compound	symmetry	case	expt.	method	calculated energy band gap [eV]
AlGa3Zn2O8	R-3m	(0001) plane strained biaxially by +1.5%	-	DD-RSH-CAM	6.26
RhTi2	I4/mmm	-3% axial strain along [001] at fixed cross-section	unstrained RhTi2 (phase not stated): band gap = 0 eV (a metal, no gap)	HSE	0.00
ZrKCs2OF5	I4mm	-	-	RS-DDH	8.88
TaGa2AsO8	Cmmm	(010) plane strained biaxially by -3.6%	-	r²SCAN	2.32
Rb3AuI4	Cmmm	-	-	HSE	3.44
TiLa2Te	R-3m	constrained to the La2IrTe lattice	-	HSE	0.00
ScRhAg2	I4/mmm	-	-	DFT-LDA	0.00
Cd2KRbP2	P-3m1	-	-	PBEsol+D3(BJ)	0.22
Ti5NbC3N3	P4mm	-	-	HSE	0.00
Se5S3	P1	at 2 GPa	-	rVV10	0.92
SnCdLi2S4	I-42m	-	SnCdLi2S4 (Pmn21): band gap = 3.26 eV (powder, diffuse reflectance)	HISS	3.60
La2MgO4	Imma	constrained to the MgY2O4 lattice	-	GGA-PBEsol	2.13
Au2HPS4	P1	(001) plane strained biaxially by +2%	-	DFT-LDA	2.28
Cu2SnBr6	R-3	at 8 GPa	-	HSE06+D3	1.86
InBaGe	C2/m	-	-	r²SCAN	0.00
TaLaBa2O6	R-3	(10-10) plane strained biaxially by -2.4%	-	HSE	5.06